Ce2W3O12 (C2/c): calculated and measured properties

### Volume
| source | value | notes |
|---|---|---|
| r2SCAN+U | 14.94 Å³/atom | calculated |
| HSE06 | 15.05 Å³/atom | calculated |
| lab | 14.71 Å³/atom | diffraction |

### Formation energy
| source | value | notes |
|---|---|---|
| r2SCAN+U | -2.792 eV/atom | calculated |
| HSE06 | -2.69 eV/atom | calculated |
| lab | -4694 kJ/mol, or -2.862 eV/atom | formation enthalpy |

### Density
| source | value | notes |
|---|---|---|
| HSE06 | 6.64 g/cm³ | calculated |
| r2SCAN+U | 6.69 g/cm³ | calculated |
| lab | 6.77 g/cm³ | 298 K |